First-principles data

Crystal, Space group, Method, Remark, Result, experiment
B₂Co₄Fe₃Mn₂, Cmmm, DFT (PBE), -, maximum on-site magnetic moment 2.82 μB; magnetisation μ0M 1.91 T; magnitude of the spin polarisation P at the Fermi energy 22 %; energy advantage of parallel spin alignment over the best alternative arrangement 70 meV per magnetic atom, -
CsF₇Rb₂U, P4/mbm, r2SCAN meta-GGA, the magnetic order is undecided, maximum on-site magnetic moment 1.64 μB; magnetisation μ0M 0.10 T, -
Mg2FeWO6, R3, DFT (PBE), -, maximum on-site magnetic moment 3.38 μB; magnetisation μ0M 0.00 T; energy advantage of parallel spin alignment over the best alternative arrangement -6 meV per magnetic atom, -
YbVO4, P4/nbm, r2SCAN meta-GGA, -, maximum on-site magnetic moment 0.94 μB, -
K2Tl3Mo2I11, C2/m, r²SCAN+rVV10, -, maximum on-site magnetic moment 2.15 μB; magnetisation μ0M 0.00 T; energy advantage of parallel spin alignment over the best alternative arrangement -240 meV per magnetic atom, -
Cr₃Li₄O₈V, C2/m, r²SCAN+U, -, maximum on-site magnetic moment 2.41 μB; magnetisation μ0M 0.08 T; energy advantage of parallel spin alignment over the best alternative arrangement -47 meV per magnetic atom, -
Mg₂MnZn₃, R3̄m, r2SCAN meta-GGA, -, maximum on-site magnetic moment 3.63 μB; magnetisation μ0M 0.00 T; magnitude of the spin polarisation P at the Fermi energy 0.0 %; energy advantage of parallel spin alignment over the best alternative arrangement -210 meV per magnetic atom, -
F₈IrPt, P2₁, DFT (PBE), -, maximum on-site magnetic moment 1.12 μB; magnetisation μ0M 0.00 T; energy advantage of parallel spin alignment over the best alternative arrangement -4 meV per magnetic atom, -
GdAl2, Fd-3m, r2SCAN meta-GGA, -, maximum on-site magnetic moment 7.34 μB; magnetisation μ0M 1.44 T; magnitude of the spin polarisation P at the Fermi energy 9 %; energy advantage of parallel spin alignment over the best alternative arrangement 21 meV per magnetic atom, saturation moment per atom 2.37 μB
Co3SnGeS2, R-3m, r2SCAN meta-GGA, -, maximum on-site magnetic moment 0.42 μB; magnetisation μ0M 0.12 T; magnitude of the spin polarisation P at the Fermi energy 100 %; energy advantage of parallel spin alignment over the best alternative arrangement 25 meV per magnetic atom, -
FeLi₂O₄, Pmn2₁, r²SCAN+U, -, maximum on-site magnetic moment 1.47 μB; magnetisation μ0M 0.27 T; energy advantage of parallel spin alignment over the best alternative arrangement 2 meV per magnetic atom, -
Ca₂CoO₆Ru, R3̄, r²SCAN+rVV10, -, maximum on-site magnetic moment 1.49 μB; magnetisation μ0M 0.33 T; energy advantage of parallel spin alignment over the best alternative arrangement 12 meV per magnetic atom, -
FeGe₃Th₆, Immm, r2SCAN meta-GGA, -, maximum on-site magnetic moment 2.50 μB; magnetisation μ0M 0.00 T; magnitude of the spin polarisation P at the Fermi energy 0.0 %; energy advantage of parallel spin alignment over the best alternative arrangement -20 meV per magnetic atom, -
As₃Mn₂N₄Th₄, I4/mmm, r2SCAN meta-GGA, -, maximum on-site magnetic moment 3.84 μB; magnetisation μ0M 0.00 T; magnitude of the spin polarisation P at the Fermi energy 0.0 %; energy advantage of parallel spin alignment over the best alternative arrangement -461 meV per magnetic atom, -
Fe₂Na₂NiO₅, P2/m, r²SCAN+U, the magnetic order is undecided, maximum on-site magnetic moment 4.03 μB; magnetisation μ0M 0.56 T; energy advantage of parallel spin alignment over the best alternative arrangement -41 meV per magnetic atom, -
Ca₂O₁₃Rb₂, Pm, DFT (PBE), -, maximum on-site magnetic moment 0.31 μB; magnetisation μ0M 0.00 T; magnitude of the spin polarisation P at the Fermi energy 42 %; energy advantage of parallel spin alignment over the best alternative arrangement -4 meV per magnetic atom, -
Al₂Pt₃Ti₃, R3̄m, r2SCAN meta-GGA, -, maximum on-site magnetic moment 0.64 μB; magnetisation μ0M 0.24 T; magnitude of the spin polarisation P at the Fermi energy 52 %; energy advantage of parallel spin alignment over the best alternative arrangement 10 meV per magnetic atom, -
B₂FeMn, Pmc2₁, DFT (PBE), -, maximum on-site magnetic moment 1.71 μB; magnetisation μ0M 1.14 T; magnitude of the spin polarisation P at the Fermi energy 64 %; energy advantage of parallel spin alignment over the best alternative arrangement 74 meV per magnetic atom, "B2FeMn (alloy, Pnma): saturation moment per atom 0.6816 μB (magnetometry)"
F₆TiV, R3̄, r²SCAN+U, -, maximum on-site magnetic moment 2.11 μB; magnetisation μ0M 0.32 T; energy advantage of parallel spin alignment over the best alternative arrangement 8.3 meV per magnetic atom, -
Li2SbO4, Imma, DFT (PBE), -, maximum on-site magnetic moment 0.38 μB; magnetisation μ0M 0.15 T; magnitude of the spin polarisation P at the Fermi energy 100 %; energy advantage of parallel spin alignment over the best alternative arrangement 10 meV per magnetic atom, -
CrCsI₃, C2/c, r2SCAN meta-GGA, -, maximum on-site magnetic moment 3.69 μB; magnetisation μ0M 0.00 T; energy advantage of parallel spin alignment over the best alternative arrangement -8 meV per magnetic atom, "CrCsI3 (β, Pbcn): ordered moment 3.16 μB (for Cr, 1.2 K, neutron diffraction)"
Ca₂Co₁₅Ni₂, R3̄m, DFT (PBE), -, maximum on-site magnetic moment 1.72 μB; magnetisation μ0M 1.21 T; magnitude of the spin polarisation P at the Fermi energy 69 %; energy advantage of parallel spin alignment over the best alternative arrangement 232 meV per magnetic atom, -
IrF5, C2/c, r2SCAN meta-GGA, -, maximum on-site magnetic moment 0.83 μB; magnetisation μ0M 0.00 T; energy advantage of parallel spin alignment over the best alternative arrangement -16 meV per magnetic atom, -
MnO(OH)2, P-1, r²SCAN+U, -, maximum on-site magnetic moment 2.52 μB; magnetisation μ0M 0.00 T; energy advantage of parallel spin alignment over the best alternative arrangement -1.4 meV per magnetic atom, -
Sr2InWO6, P21/c, r²SCAN+U, -, maximum on-site magnetic moment 0.43 μB; magnetisation μ0M 0.09 T; energy advantage of parallel spin alignment over the best alternative arrangement 1 meV per magnetic atom, -
Cr3VO6, R-3, r²SCAN+U, -, maximum on-site magnetic moment 2.45 μB; magnetisation μ0M 0.00 T; energy advantage of parallel spin alignment over the best alternative arrangement -34 meV per magnetic atom, -
CrLi₂O₃, Fddd, HSE06 hybrid DFT, -, maximum on-site magnetic moment 1.65 μB; magnetisation μ0M 0.00 T; energy advantage of parallel spin alignment over the best alternative arrangement -8 meV per magnetic atom, -
Cl₆FeLiTl₂, P4/mbm, r²SCAN+U+rVV10, -, maximum on-site magnetic moment 3.97 μB; magnetisation μ0M 0.00 T; energy advantage of parallel spin alignment over the best alternative arrangement -137 meV per magnetic atom, -
Br₂Na₃Ni₅O₁₀, P1, r²SCAN+U, the magnetic order is undecided, maximum on-site magnetic moment 0.93 μB; magnetisation μ0M 0.00 T; energy advantage of parallel spin alignment over the best alternative arrangement 0.0 meV per magnetic atom, -
Mn₂S₄Sn, I4̄2m, DFT (PBEsol), -, maximum on-site magnetic moment 3.61 μB; magnetisation μ0M 0.00 T; energy advantage of parallel spin alignment over the best alternative arrangement -290 meV per magnetic atom, -
α-MnTe, P63/mmc, DFT (PBE), -, maximum on-site magnetic moment 4.05 μB; magnetisation μ0M 0.00 T; magnitude of the spin polarisation P at the Fermi energy 0.0 %; energy advantage of parallel spin alignment over the best alternative arrangement -150 meV per magnetic atom, "ordered moment 5 μB (NiAs type, for Mn)"
BMg₂NiO₅, Pbam, r²SCAN+U, -, maximum on-site magnetic moment 1.04 μB; magnetisation μ0M 0.00 T; energy advantage of parallel spin alignment over the best alternative arrangement -8 meV per magnetic atom, -